Computed values

Formula, Space group, Method, Result, observed
trigonal Cd2MnBr6, P-31m, r²SCAN+rVV10, bipolar splitting 0.00 eV, -
tetragonal BaNi2P4, -, PBE, heat of formation -0.7 eV atom⁻¹, -
Hf6SiAs2, P-6, r2SCAN, V/N 19 A^3/atom, -
CoAu2Ga6, Immm, r2SCAN, density ρ 9.30 g/cm^3; crystal binding energy relative to isolated atoms 3.38 eV atom⁻¹; electronic DOS g(E_F) 0.36 per eV per atom, -
ferroelectric LN, -, PBE, net magnetic moment μ 0.0 μ_B/atom, -
cubic Hf4CoZn3, Im-3m, r2SCAN, net magnetic moment μ 0.0 μ_B/atom, -
Rb2MoO3(SeO3), Pnma, r²SCAN+U, heat of formation -1.8 eV atom⁻¹, -
KF, Pm-3m, HSE06, V/N 17 A^3/atom, KF (Fm-3m): volume 19.11 Å³/atom (diffraction)